First-principles data

formula & space group & case & theory & calculated E_gap [eV] & experimental value \\
\hline
GaIn4AsSb4 & R3m & - & HSE06 & 0.00 & - \\
AgCd2AlSe4 & Cm, no. 8 & - & r2SCAN & 0.69 & - \\
KVSe2O8 & C2/m, no. 12 & lattice fixed to that of KVS2O8 & PBEsol & 0.00 & - \\
NbV4Rh5 & P4/mmm, no. 123 & uniaxial [100] strain of +2.4%, laterally clamped & r2SCAN & 0.00 & - \\
LaScO2Se & Cmcm, no. 63 & +1.2% [100] uniaxial strain & HSEsol & 3.01 & - \\
4H-SnS2 & P63mc, no. 186 & under 8 GPa pressure & DD-RSH-CAM & 1.59 & SnS2 (4-layer polytype, P63mc) at ambient pressure: band gap = 2.22 eV (optical absorption) \\
CdZrF6 & P-31c & on the lattice of ZnZrF6 & HSE06 & 7.99 & - \\
Ta2Co2AlAs & I-42d, no. 122 & lattice fixed to that of Ta2Co2AlSb & HSE06 & 1.27 & - \\